DFT results

PBEsol gives half-Heusler HfNiSn [F-43m] a calculated energy band gap of 0.4 eV. As measured, HfNiSn (F-43m) has a band gap of 0.49 eV (roughly, above 200 K, from the activation of conduction, on a single crystal).